crystal & symmetry & system & method & remark & result & observed \\
\hline
intermetallic Ca$_{2}$CoAg & No. 123 & +2% biaxial strain in the (001) plane & PBEsol & - & electronic density of states near the Fermi level (within about 0.2 eV) 1.009 states/eV per atom; mean Fermi velocity ⟨v$_{F}$⟩ 2.593 10⁵ m/s; spin polarization ratio near the Fermi energy -63.26 %; maximum local spin moment 1.017 μ_B; elastic strain energy 1.905 meV atom⁻¹; half-trace of the in-plane stress tensor (compression negative) 0.921 GPa & - \\
cadmium manganese oxide Cd$_{6}$MnO$_{8}$ & No. 225 & - & r2SCAN & - & maximum local spin moment 3.000 μ_B & - \\
C$_{2}$NbSi & No. 156 & -0.75% uniaxial strain along [1-100] & PBEsol & - & lattice parameter along the a axis 3.179 Å; length of lattice vector c 10.96 Å; mass density 4.996 g cm⁻³; nearest-neighbor distance averaged over all atoms 1.958 Å; shortest Nb–neighbor distance in the first coordination shell 2.014 Å; first-shell Nb bond distance (max.) 2.169 Å & - \\
AlCuSSe & No. 9 & - & PET-MAD-S 1.6+D3(BJ) (machine-learned potential) & - & lowest zone-center optical phonon frequency (negative if imaginary) 64.58 1/cm & - \\
2H-tungsten diselenide & - & -4.5% uniaxial strain along [0001], other dimensions held & PBE+D3(BJ) & without LO-TO splitting & top zone-centre optical mode 311 1/cm & unstrained WSe2 (P63/mmc): highest zone-centre phonon 310 cm⁻¹ (resonant Raman scattering) \\
intermetallic Ta$_{4}$Co$_{7}$Cu & No. 12 & -1% biaxial strain in the (100) plane & PBEsol & - & electronic density of states near the Fermi level (within about 0.4 eV) 1.345 states/eV per atom; elastic strain energy 4.290 meV atom⁻¹; half-trace of the in-plane stress tensor (compression negative) -5.306 GPa & - \\
scandium ruthenium germanide ScRuGe$_{2}$ & No. 225 & - & revPBE & - & volume per atom 16.6 Å³ per atom & - \\
intermetallic NaHg$_{3}$ & No. 221 & - & PBEsol+D3(BJ) & - & electronic density of states near the Fermi level (within about 0.2 eV) 0.318 states/eV per atom; mean Fermi velocity ⟨v$_{F}$⟩ 11.17 10⁵ m/s & - \\
Hf$_{3}$NSi$_{4}$Zr$_{2}$ & No. 160 & - & PBE & - & electronic density of states near the Fermi level (within about 0.2 eV) 0.440 states/eV per atom & - \\
ordered Sn$_{0.25}$Si$_{0.75}$ & No. 156 & +1.6% uniaxial strain along [11-20], other dimensions held & LDA & - & elastic strain energy 2.286 meV atom⁻¹; σ (uniaxial, tension positive) 2.107 GPa & - \\
ordered Ba$_{0.5}$Sr$_{0.5}$TiO$_{3}$ & No. 8 & +1% uniaxial strain along [100] & rigid-ion Morse (force field) & doubtful & volume per atom 12.5 Å³ per atom & - \\
intermetallic Eu$_{2}$Au$_{2}$Cd & No. 127 & - & PBE+U & - & magnetization M 2.88 Bohr magnetons per atom & - \\
tungsten mononitride (WN) & No. 194 & - & WC & - & electronic density of states near the Fermi level (within about 0.2 eV) 0.391 states/eV per atom; mean Fermi velocity ⟨v$_{F}$⟩ 8.172 10⁵ m/s & - \\
AlAs$_{2}$In$_{2}$Sb & No. 44 & +2.4% biaxial strain in the (010) plane, other dimensions held & HSE06 & - & calculated energy band gap 0.60 eV & - \\
indium gallium aluminum phosphide In$_{4}$GaAl$_{2}$P$_{7}$ & No. 160 & -1.5% uniaxial strain along [11-20] & SevenNet-0+D3(BJ) (machine-learned potential) & - & volume per atom 23.0 Å³ per atom & - \\
ordered Ba$_{0.5}$Sr$_{0.5}$HfO$_{3}$ & No. 225 & +1.5% biaxial strain in the (001) plane & PBEsol & - & mass density 7.780 g cm⁻³; nearest-neighbor distance averaged over all atoms 2.248 Å; shortest Sr–neighbor distance in the first coordination shell 2.936 Å; first-shell Sr bond distance (max.) 2.967 Å; strain perpendicular to the (001) plane -0.641 % & - \\